First-principles data

Calculations on GaAlAsP (I2₁2₁2₁, No. 24) with r²SCAN yield a mean atomic volume of 21.6 A^3/atom.
Calculations on YMnGaO₅ (Pbam, No. 55) with r²SCAN yield a mean atomic volume of 10.9 A^3/atom.
Calculations on alpha-nickel molybdate with r²SCAN yield a mean atomic volume of 12.1 A^3/atom.
With rev-vdW-DF2, we obtain for Sr2IrAl (R3m) a mean atomic volume of 32.1 A^3/atom.
With r²SCAN, we obtain for Ti₃Sn₇O₂₀ (Amm2, No. 38) a mean atomic volume of 11.6 A^3/atom.
Calculations on Hf₂V₃Co (R-3m, No. 166) with r²SCAN+rVV10 yield a mean atomic volume of 15.3 A^3/atom.
In the lab, CdGa2S4 (I-4) shows a volume of 22.37 Å³/atom (diffraction). Calculations on defect chalcopyrite CdGa2S4 (I-4) with r²SCAN yield a mean atomic volume of 22.8 A^3/atom.
Calculations on Na₂Sr₃Pd (Cmmm, No. 65) with r²SCAN yield a mean atomic volume of 42.1 A^3/atom.
Calculations on Na₂LiInP₂ (Ibam, No. 72) with HSE yield a mean atomic volume of 21.2 A^3/atom.
With r²SCAN, we obtain for NdNi₂Sb₂ (P4/nmm, No. 129) a mean atomic volume of 19.8 A^3/atom.
Calculations on SrNb4VO12 (P1) with r²SCAN+U yield a mean atomic volume of 13.2 A^3/atom.
Calculations on Th₃Pt (Pnma, No. 62) with r²SCAN yield a mean atomic volume of 29.2 A^3/atom.
With r²SCAN+rVV10, we obtain for NaCuSe2 (Pnnm) a mean atomic volume of 22.0 A^3/atom.
With r²SCAN, we obtain for MgSnAsP (I2₁2₁2₁, No. 24) a mean atomic volume of 26.2 A^3/atom.
With HSE, we obtain for BaSrZnWO₆ (F-43m, No. 216) a mean atomic volume of 13.0 A^3/atom.
Calculations on MgCdZn2S4 (Pc) with r²SCAN yield a mean atomic volume of 21.7 A^3/atom.
With B3LYP, we obtain for Zn2HfO4 (C2/m) a mean atomic volume of 13.2 A^3/atom.
With r²SCAN+rVV10, we obtain for PbLa₂Te₄ (I-42d, No. 122) a mean atomic volume of 32.8 A^3/atom.
With r²SCAN+rVV10, we obtain for TaVW (Imma, No. 74) a mean atomic volume of 16.0 A^3/atom.
With r²SCAN, we obtain for TiZn4 (Imma) a mean atomic volume of 14.6 A^3/atom.
With r²SCAN, we obtain for HfZrW₄ (F-43m, No. 216) a mean atomic volume of 18.4 A^3/atom.
Calculations on Te2BrCl (C2/m) with r²SCAN+rVV10 yield a mean atomic volume of 31.6 A^3/atom.
With r²SCAN+rVV10, we obtain for GaGeS₃ (P-31m, No. 162) a mean atomic volume of 20.6 A^3/atom.
As measured, In2O3 (Ia-3) has a volume of 12.94 Å³/atom (diffraction). Calculations on bixbyite indium oxide with r²SCANh yield a mean atomic volume of 13.0 A^3/atom.